Simulation summary

titanium nitride (TiN) by PBEsol => theoretical density 5.522 g/cm³, mean nearest-neighbour (NN) spacing 2.103 Å, unit-cell edge length a 4.206 Å, mean bond length between the Ti site and its 6 nearest neighbours 2.103 Å; vs measured: density = 5.44 g/cm³ (NaCl type), a = 4.225 Å (NaCl type (B1))
rock-salt LaS (Fm-3m) by PBE => V/N 25.5 Å³ per atom; vs measured: volume = 25.08 Å³/atom (diffraction)
Mg4AgAu3 (Im-3m) by PET-OMAD-S (machine-learned potential) => B0 81 GPa
AlB2-type TaB2 (P6/mmm), at 6 GPa by PBEsol => V/N 8.9 Å³ per atom; vs measured: TaB2 (P6/mmm) at ambient pressure: volume = 8.90 Å³/atom (diffraction)